Computed values

Formula  Space group  System  observed  Method  Remark  Result
Hg2AgBSe4  I-4, tetragonal  -  -  LDA  -  volume 22.8 A^3/atom
CrTi2Zr2N5  R3m, rhombohedral  -  -  BEEF-vdW  -  density of states N(E) averaged over approximately E_F ± 0.4 eV 0.371 states/eV per atom; near-E_F spin polarization -5.10 %; maximum atom-resolved spin moment 2.399 μB
SnSi3  P1  neutral Si vacancy (site 5 of 6), 32-atom cell  -  LDA  -  calculated E_LUMO − E_HOMO 0.000 eV
AlLaSi2 (11-20)  P-3m1, trigonal  6.2 Å thick film  -  BEEF-vdW  doubtful: it includes the strain energy of another functional's geometry  surface energy 0.98 J/m2
InAgNi4  F-43m, cubic  neutral antisite silver on the indium sublattice (Ag_In), 24 atoms per supercell  -  r2SCAN  doubtful  total spin moment m_s of the cell 5.794 μB
AuSc4Se3  P2/c, monoclinic  -  -  PBEsol  -  volume 20.0 A^3/atom
Cu2AgPt (11-20)  R-3m, rhombohedral  4.1 Å thick film  -  EAM (force field)  -  surface energy 1.94 J/m2
NbScAs  P4/nmm, tetragonal  substitutional titanium on the scandium site (Ti_Sc), 1/8 substitution  -  optB88-vdW  doubtful: it includes the strain energy of another functional's geometry  ΔE_sub 0.72 eV
MoSi2-type Al2Os (101)  -  8.9 Å thick film  -  LDA  -  workfunction 4.53 eV
germanium selenide  R-3m, rhombohedral  two-dimensional (2D) nanosheet, number of layers: 1  GeSe (Pnma): band gap = 1.26 eV (nanostructure, 4 layers, diffuse reflectance)  LDA  -  calculated band gap 2.24 eV
ZrRb2Cl4Br2  C2/m, monoclinic  substitutional yttrium on the zirconium site (Y_Zr), 1/4 substitution  undoped ZrRb2Cl4Br2 (alloy, Fm-3m): optical gap = 3.78 eV (optical band gap)  r2SCAN+D3(BJ)  doubtful: the moment doesn't fit the electron count, so bands are partly filled on this k-mesh  calculated max. energy gap near E_F 3.431 eV; calculated E_LUMO − E_HOMO 0.000 eV
stannite HgCu2GeTe4 (100)  I-42m, tetragonal  15.3 Å thick film  -  r2SCAN  -  surface energy 0.47 J/m2
ordered LiCu3Zr0.5Ti0.5Te4  F-43m, cubic  -  -  PET-MAD-S 1.6 (machine-learned potential)  -  v_t (polycrystal) 1.526 km/s; Debye temperature from elastic constants 173.1 K
NiMn2O8  P-3, trigonal  -  -  LDA+U+SOC  -  net magnetic moment μ 0.18 μ_B/atom
SnCoLa5  P4/mmm, tetragonal  neutral antisite cobalt on the tin sublattice (Co_Sn), 28 atoms per supercell  -  r2SCAN  -  average outward breathing displacement of the defect's nearest neighbours -0.127 Å; largest host-atom relaxation distance 0.337 Å
Ti3Se  P1  S substituting for Se, 1 in 8  -  optPBE-vdW  -  density of states N(E) averaged over approximately E_F ± 0.4 eV 0.901 states/eV per atom
ZnAs2  P21/c  Ni substituting for Zn (site 1 of 2), 1 in 8  -  r2SCAN+rVV10  doubtful: the moment doesn't fit the electron count, so bands are partly filled on this k-mesh  total spin moment m_s of the cell 1.056 μB; maximum atom-resolved spin moment 0.597 μB
double perovskite La2MgGeO6  -  substitutional gold on the magnesium site (Au_Mg), 1/7 substitution  -  r2SCAN  -  total spin moment m_s of the cell 1 μB; maximum atom-resolved spin moment 0.484 μB
V2UO6  P-31m, trigonal  -  -  r2SCAN  -  volume 11.4 A^3/atom
MnCuSrTe3  P21/m, monoclinic  -  -  HSE06  -  net magnetic moment μ 0.69 μ_B/atom
wolframite-type scandium tantalate  P2/c, monoclinic  substitutional tellurium on the scandium site (Te_Sc), 1/8 substitution  -  DD-r2SCANH  -  calculated E_LUMO − E_HOMO 2.625 eV; total spin moment m_s of the cell 1 μB; maximum atom-resolved spin moment 0.269 μB
stannite Cu2HgSiTe4  I-42m  Pd substituting for Si, 1 in 4  -  HSE06  doubtful: it includes the strain energy of another functional's geometry  ΔE_sub 1.15 eV
AlSiTe  R-3m, rhombohedral  -  -  rVV10  -  electron effective mass 0.29 m_0
MoV3  -  film with its surfaces parallel to the (100) planes, thickness ≈ 9 Å, indexed as {100} in the underlying cubic cell, Cr substituted for the outermost V  -  PBEsol  -  net magnetic moment μ 0.53 μ_B/atom